Simulation summary

When Cu2CdSiSeTe3 in Cm is calculated with HSE06, the volume per atom is 26.8 Å³ per atom.

We ran r²SCAN on KMg₄Sb₃ in R3̄m, No. 166 (+1% biaxial strain in the (0001) plane) and found that its volume per atom is 30.9 Å³ per atom.

When Mg₃HgS₃Te in Pmm2, No. 25 is calculated with PBEsol, the volume per atom is 25.4 Å³ per atom.

We ran r2SCAN+D3(BJ)-ATM on LiCa₂PSe in P4/mmm, No. 123 and found that its volume per atom is 25.8 Å³ per atom.

We ran rVV10 on PbSH₂ in Cm, No. 8 and found that its volume per atom is 20.9 Å³ per atom.

We ran N12 on SrRhGe₃ in I4mm, No. 107 and found that its volume per atom is 19.5 Å³ per atom.

We ran BEEF-vdW on SrAuSb in P6̄m2, No. 187 and found that its volume per atom is 29.7 Å³ per atom. As measured, SrAuSb (P63/mmc) has a volume of 27.40 Å³/atom (diffraction).

When Ba₃La in Fm3̄m, No. 225 is calculated with WC, the volume per atom is 47.4 Å³ per atom.

We ran HSE06 on SnZrICl₅ in P1, No. 1 (remark: doubtful: this method may have relaxed the cell to another structure than the given one) and found that its volume per atom is 32.9 Å³ per atom.

When Ba5SSe4 in Immm is calculated with PBEsol, the volume per atom is 34.4 Å³ per atom.

We ran r2SCAN+rVV10 on SnPtS₄ in Imma, No. 74 and found that its volume per atom is 21.8 Å³ per atom.

We ran rMS-RPBEl on HfIrCuIn in F-43m and found that its volume per atom is 16.6 Å³ per atom.

We ran PBEsol on MgHgS2 in P-4m2 and found that its volume per atom is 23.9 Å³ per atom.

When ZrPt₂S₃Se₃ in P3m1, No. 156 is calculated with optB88-vdW, the volume per atom is 22.1 Å³ per atom.

We ran vdW-DF3-opt1 on Ag₂CdSnBr₆ in R3, No. 146 and found that its volume per atom is 28.4 Å³ per atom.

When BeSiP₂ in Pna2₁, No. 33 is calculated with SevenNet-0 (machine-learned potential), the volume per atom is 16.8 Å³ per atom.

When Ga₃Al₂N₂P₃ in R3m, No. 160 is calculated with SevenNet-l3i5 (machine-learned potential), the volume per atom is 17.0 Å³ per atom.

We ran vdW-DF2 on Ba₂MgSi in Amm2, No. 38 and found that its volume per atom is 39.2 Å³ per atom.

We ran HSE06 on Ge₄MgSSe₄ in R3m, No. 160 and found that its volume per atom is 22.4 Å³ per atom.

When Ta₂CoAl₃ in R3̄m, No. 166 (+0.5% uniaxial strain along [11-20]) is calculated with PBEsol, the volume per atom is 14.4 Å³ per atom.

We ran PET-OMat-S (machine-learned potential) on PbGe4SiN8 in R3m and found that its volume per atom is 10.8 Å³ per atom.

We ran PBEsol on Ti₆Ge₂Si in P6̄2m, No. 189 and found that its volume per atom is 15.7 Å³ per atom.

When YAuF₆ in R3̄, No. 148 is calculated with r²SCAN (remark: doubtful: it relaxed to a cell whose proportions differ from the given one's by over 8%), the volume per atom is 15.9 Å³ per atom.

When Pd3Cu2In in P-6m2 is calculated with PET-OMat-S (machine-learned potential), the volume per atom is 15.6 Å³ per atom.

We ran B1WC on LiVCoAl in F4̄3m, No. 216 (-2.4% biaxial strain in the (001) plane) and found that its volume per atom is 11.0 Å³ per atom.

When CaV₂O₆ in C2/m, No. 12 (-1% uniaxial strain along [001]) is calculated with PBEsol (remark: doubtful: two programs disagree under PBEsol), the volume per atom is 15.2 Å³ per atom.

When Hf₂WSn₃ in R3̄m, No. 166 is calculated with mBEEF, the volume per atom is 20.5 Å³ per atom.

When CaTi₂Ir₂ in I4/mmm, No. 139 (at 7.5 GPa) is calculated with HSE06, the volume per atom is 18.4 Å³ per atom.

We ran PBEsol on Ga₂NSb in Cm, No. 8 and found that its volume per atom is 18.6 Å³ per atom.

We ran optB88-vdW on ScAlCl₆ in C2, No. 5 and found that its volume per atom is 23.8 Å³ per atom.

We ran MACE-MPA-0 (machine-learned potential) on GaAs in P63/mmc and found that its volume per atom is 19.5 Å³ per atom. As measured, GaAs (F-43m) has a volume of 22.59 Å³/atom (diffraction).

When PbCdSn₂Se₄ in P2/m, No. 10 (+1.5% uniaxial strain along [100]) is calculated with r2SCAN+SOC, the volume per atom is 26.8 Å³ per atom.